Simulation summary

brookite (TiO2), +1.5% biaxial strain in the (100) plane by rigid-ion Morse (force field) => volume 11.0 Å³ per atom [experimental value: unstrained TiO2 (Pbca): volume 10.72 Å³/atom (diffraction)]
Sn2CuAu [Pnnm, no. 58] by WC => volume 20.7 Å³ per atom
WO3 [Pm-3m, no. 221] by PET-OMat-S (machine-learned potential) => volume 14.3 Å³ per atom [experimental value: WO3 (P21/c): volume 13.22 Å³/atom (diffraction)]
InGa2P2As [P3m1], at 2 GPa by DFT (PBEsol) => volume 22.1 Å³ per atom
Ga2AlN3 [P3m1] by vdW-DF-cx => volume 11.3 Å³ per atom
NiWO4 [P2/c], +1.2% uniaxial strain along [100] by CHGNet 0.3.0 (machine-learned potential) => volume 11.3 Å³ per atom [experimental value: unstrained NiWO4 (P2/c): volume 10.65 Å³/atom (diffraction)]
Ag [Fm-3m, no. 225] by DFT (PBEsol) => volume 16.7 Å³ per atom [experimental value: volume 17.06 Å³/atom (diffraction)]
BiTi3 [P63/mmc, no. 194], +1% biaxial strain in the (0001) plane by PET-OMAD-S (machine-learned potential) => volume 18.2 Å³ per atom
NiCoV2Si8 [R3m, no. 160] by DFT (PBE) => volume 14.1 Å³ per atom
GaAgCs2Cl6 [P-3m1, no. 164], +0.8% uniaxial strain along [0001] by SevenNet-l3i5+D3(BJ) (machine-learned potential) => volume 29.2 Å³ per atom
Na2CoCrO4 [C2/c] by PBE+U => volume 10.2 Å³ per atom
Zn2Cs2Cl3Br3 [P-6m2, no. 187], +2.4% biaxial strain in the (10-10) plane by PET-OMat-S (machine-learned potential) => volume 33.2 Å³ per atom